{"formula": "Mg4Y6AlZn", "sg": "#10", "case": "1 + 1 superlattice", "xc": "HSE06", "density of states within about 0.4 eV of the Fermi level [states/eV per atom]": 0.696}
{"formula": "PtGaSi", "sg": "#129", "xc": "HSE06", "calculated band gap [eV]": 0.00}
{"formula": "Nb2Mo4Co3Ru3", "sg": "Pmm2", "case": "1 + 1 superlattice", "xc": "PBEsol", "mean distance from Co to its 12 nearest neighbours [Å]": 2.694}
{"formula": "Sc2GeS", "sg": "#166", "xc": "PBEsol", "formation energy [eV/atom]": -1.43}
{"formula": "MoCo3Pt4", "sg": "#139", "xc": "EAM (force field)", "volume [Å³/atom]": 13.5}
{"formula": "VMoNi4", "sg": "Pmmn", "case": "2 + 2 superlattice", "xc": "r2SCAN+rVV10", "formation energy [eV/atom]": -0.14}
{"formula": "orthorhombic Ti3Sn", "xc": "WC", "density of states within about 0.4 eV of the Fermi level [states/eV per atom]": 1.167}
{"formula": "CaTlSCl", "case": "two-dimensional crystal", "xc": "SCAN+rVV10", "remark": "doubtful", "ionization energy [eV]": 7.23}
{"formula": "IrFe2Co2Ni", "sg": "P2", "case": "1 + 1 superlattice", "xc": "r²SCAN", "net magnetic moment [μB/atom]": 1.73}
{"formula": "ScHf2P", "sg": "#63", "xc": "SevenNet-l3i5 (machine-learned potential)", "bulk modulus [GPa]": 112}
{"formula": "La2AuZnSi2", "sg": "#187", "xc": "r²SCAN", "density of states within about 0.4 eV of the Fermi level [states/eV per atom]": 0.619}
{"formula": "3R-tantalum disulfide", "xc": "HSE06+D3(BJ)", "density of states within about 0.4 eV of the Fermi level [states/eV per atom]": 0.505}
{"formula": "post-perovskite sodium zinc fluoride", "xc": "PBEsol", "volume [Å³/atom]": 11.4, "measured": "NaZnF3 (Pnma): volume 11.72 Å³/atom (293 K, diffraction)"}
{"formula": "InSb2Te4", "case": "two-dimensional crystal, two layers, parallel, Te over Te", "xc": "optPBE-vdW", "work function [eV]": 4.91}
{"formula": "L11 PtAg", "sg": "#166", "xc": "MACE-MPA-0 (machine-learned potential)", "volume [Å³/atom]": 16.4}
{"formula": "Ru2Ni4Al2C", "sg": "#123", "xc": "PET-OMat-S (machine-learned potential)", "formation energy [eV/atom]": -0.28}
{"formula": "NbVC2", "sg": "#123", "case": "1 + 1 superlattice", "xc": "HISS", "calculated band gap [eV]": 0.00}
{"formula": "ordered Ba0.5Sr0.5O4", "sg": "#10", "case": "1 + 1 superlattice", "xc": "SevenNet-0 (machine-learned potential)", "remark": "doubtful: it relaxed to a cell whose proportions differ from the given one's by over 8%", "formation energy [eV/atom]": -1.10}
{"formula": "LaFeO3 (lanthanum ferrite)", "sg": "#221", "xc": "vdW-DF2", "net magnetic moment [μB/atom]": 0.47, "measured": "LaFeO3 (orthorhombic perovskite, Pnma): saturation moment per atom 0.0088 μB (single crystal, in a saturating field, weak ferromagnetic moment of canted antiferromagnet)"}
{"formula": "MoNi3Cu4", "sg": "#115", "xc": "PET-OMat-S (machine-learned potential)", "volume [Å³/atom]": 11.9}
{"formula": "Ga6N3P2As", "sg": "Pm", "xc": "MS-PBEl", "density of states within about 0.4 eV of the Fermi level [states/eV per atom]": 0.027}
{"formula": "cubic calcium fluoride", "xc": "AFQMC", "bulk modulus [GPa]": 86, "measured": "bulk modulus 86 GPa (fluorite, equation of state)"}
{"formula": "Hf4Mo", "sg": "#12", "xc": "HSE06", "density of states within about 0.4 eV of the Fermi level [states/eV per atom]": 0.762}
{"formula": "YGe2", "sg": "#191", "xc": "mBEEF", "remark": "doubtful: it includes the strain energy of another functional's geometry", "formation energy [eV/atom]": -0.54}